According to PBE, V2TaNbO8 (C222, no. 21) ((001) biaxial strain, ε = -4.5%) has a calculated E_g of 0.0 eV. At the PBEsol level, GdCuInO4 (I4mm) shows a cell parameter a of 3.831 angstrom, a lattice constant c of 11.47 angstrom, a crystal density of 7.885 g/cm³ and a nearest-neighbor distance averaged over all atoms of 2.083 angstrom. According to LDA, Pb2HfZrO6 (P4/mmm, no. 123) (under 16 GPa) has a lowest optical phonon frequency at Γ (imaginary shown as negative) of -158.4 1/cm. At the PBEsol level, ordered Ga0.5Al0.5As (P3m1, no. 156) ((0001) biaxial strain, ε = -2%) shows an average volume per atom of 22 A^3/atom. In experiments on SiC (24-layer polytype, R3m), the volume is 10.37 Å³/atom (diffraction). According to rev-vdW-DF2, rock-salt SiC (Fm-3m, no. 225) has an average volume per atom of 8 A^3/atom. At the PBE level, MgZnSe2 (P-4m2) (+1% biaxial strain in the (100) plane, other dimensions held) (remark: without LO-TO splitting) shows a highest optical phonon frequency at Γ of 287 1/cm. According to MS2, Co2ZnSn (P4/mmm, no. 123) (ferromagnetic order) has a DOS within ~0.4 eV of E_F of 0.528 states/eV per atom, a spin polarization around the Fermi energy of -4.16 % and a largest local spin magnetic moment μ_spin of 0.756 μ_B. At the PBE level, a sheet of ReMoS2Se2 (+1.5% biaxial strain in its plane) (remark: doubtful) shows a work function Φ of 4.0 eV. According to PBEsol, ScAlN2 (P3m1) (at 10 GPa) (remark: without LO-TO splitting) has a highest optical phonon frequency at Γ of 713 1/cm. At the r2SCAN level, Ba2TaRuO6 (P4/mmm, no. 123) (ε_[100] = -3%, uniaxial) shows a lattice constant c of 8.153 angstrom, a crystal density of 8.167 g/cm³, a nearest-neighbor distance averaged over all atoms of 2.138 angstrom, a smallest first-neighbour distance of tantalum of 1.966 angstrom, a longest Ta bond length in the first coordination shell of 2.061 angstrom and a mean strain normal to the load axis of 0.904 %. At the PBE+U level, Mn3P2O10 (P21/c, no. 14) shows a cell parameter a of 6.282 angstrom, a unit-cell parameter b of 7.790 angstrom, a lattice constant c of 7.266 angstrom and a cell angle beta (conventional cell) of 91.10 deg. According to PET-MAD-S 1.6 (machine-learned potential), WC-type MoN (P-6m2, no. 187) (ε_[1-100] = -2%, uniaxial) has a total energy per atom referenced to zero strain of 4.077 meV/atom and a uniaxial normal stress (compression negative) of -6.648 GPa. At the PBEsol level, Ag2CuAl (P4/mmm) (at 16 GPa) shows a DOS within ~0.2 eV of E_F of 0.272 states/eV per atom. At the PBE level, Ga7N3As3Sb (R3m, no. 160) shows a DOS within ~0.4 eV of E_F of 0.162 states/eV per atom. According to CHGNet 0.3.0 (machine-learned potential), a 2D sheet of In6Se5S (uniaxially strained by -1% along a shortest lattice vector) has a total energy per atom referenced to zero strain of 0.146 meV/atom and a uniaxial stress as force per unit width (positive for tension) of -0.159 N/m. At the MACE-MPA-0 (machine-learned potential) level, PbNi2O3 (Cmmm, no. 65) (remark: doubtful: it relaxed to a cell whose proportions differ from the given one's by over 8%) shows an arithmetic mean of the Voigt and Reuss shear moduli of 53.10 GPa, a Hill-averaged Young's modulus of 136.1 GPa, a ν_VRH of 0.281, a polycrystalline longitudinal sound velocity of 4.983 km/s, a polycrystalline transverse sound velocity of 2.749 km/s and a Debye temperature (elastic) of 372.6 K.